Calculated properties

When Ta3Si (P42/n) (at 600 K) is calculated with DFT (r2SCAN), the third-order force as a percentage of the second-order force for classical thermal displacements is 15, the percent 4-phonon contribution to τ⁻¹ of heat-carrying phonons is 10 and the off-diagonal contribution to lattice thermal conductivity in percent is 3.

When TiCu2Se3 (C2/m, No. 12) is calculated with DFT (r2SCAN), the average vibrational frequency of the copper atoms is 139 1/cm, the average vibrational frequency of the titanium atoms is 218 1/cm and the average vibrational frequency of the selenium atoms is 157 1/cm.

When Zn2SiO5 (Imm2, No. 44) is calculated with DFT (r2SCAN), the average vibrational frequency of the zinc atoms is 187 1/cm, the average vibrational frequency of the silicon atoms is 597 1/cm and the average vibrational frequency of the oxygen atoms is 484 1/cm.

When CdAg2SiSe2S2 (C2, No. 5) (T = 300 K) is calculated with DFT (r2SCAN), the a-axis κph within one 100 nm crystallite is 0.35 W m⁻¹ K⁻¹, the b-axis κph within one 100 nm crystallite is 0.40 W m⁻¹ K⁻¹ and the lattice contribution to the thermal conductivity along c within one grain of size 100 nm is 0.43 W m⁻¹ K⁻¹.

We ran HSE06 + SOC on holes in Ga3AlP4 (P-43m) and found that its thermoelectric power at 600 K and a carrier density of 1e+18 cm⁻³ is 637 uV/K, its thermoelectric power at 600 K and a carrier density of 1e+19 cm⁻³ is 439 uV/K, its thermoelectric power at 600 K and a carrier density of 1e+20 cm⁻³ is 248 uV/K and its thermoelectric power at 600 K and a carrier density of 1e+21 cm⁻³ is 89 uV/K.

When Zn3GaB6PO12 (R3m) is calculated with DFT (r2SCAN), the C11 is 331 GPa, the C12 is 133 GPa, the C13 is 129 GPa, the C33 is 338 GPa, the C44 is 96.0 GPa and the C14 is 9.0 GPa.

When CdSc2S4 (Fd-3m) is calculated with r²SCAN + SOC, the intrinsic Seebeck coefficient at 900 K with DOS scattering is -728 uV/K.

When Sr3BN3 (P4/mmm, No. 123) (T = 300 K) is calculated with DFT (r2SCAN), the median mean free path of heat carriers is 16 nm, the median vg (heat carriers) is 2.7 km s⁻¹ and the median τph (heat carriers) is 6.1 ps.

When electrons in the conduction band of BiAg2LaS4 (P2/m, No. 10) is calculated with r²SCAN + SOC (remark: The undoped crystal's own electrons and holes change the coefficient by 10 μV/K or more up to 10¹⁹ per cm³ at 900 K, and the second set's often at heavier doping and lower temperature too. Those values hang on the gap, and on giving electrons and holes the same relaxation time. r2SCAN usually makes a gap too narrow. HSE06 gives these bands a gap of 1.05 eV), the (S²σ/τ)_max at room temperature is 8.6 ×10¹⁰ W/(m K² s), the (S²σ/τ)_max at T = 600 K is 22 ×10¹⁰ W/(m K² s) and the (S²σ/τ)_max at T = 900 K is 35 ×10¹⁰ W/(m K² s).

When ZnNi2F6 (P42/mnm) is calculated with r²SCAN+U, the average vibrational frequency of the zinc atoms is 193 1/cm, the average vibrational frequency of the nickel atoms is 236 1/cm and the average vibrational frequency of the fluorine atoms is 309 1/cm.

Measurements on Ni2TlS2 (I4/mmm) find a Debye temperature of 197 K (ThCr2Si2-type tetragonal, single crystal, calorimetric, specific heat at 1 T). We ran DFT (r2SCAN) on Ni2TlS2 (I4/mmm, No. 139) and found that its high-frequency edge of the phonon DOS is 314 1/cm, its first moment of the normalized phonon density of states is 161 1/cm, its Debye temperature ΘD based on the mean phonon frequency ⟨ω⟩ is 308 K, its width of the largest phonon bandgap is 61 1/cm, its zero-point energy is 29.9 meV per atom and its constant-volume specific heat (Cv, 298 K) is 0.303 J g⁻¹ K⁻¹.

We ran DFT (r2SCAN) on AuAsO3 (C2/m, No. 12) (T = 300 K) and found that its median mean free path of heat carriers is 56 nm, its median vg (heat carriers) is 3.0 km s⁻¹ and its median τph (heat carriers) is 20 ps.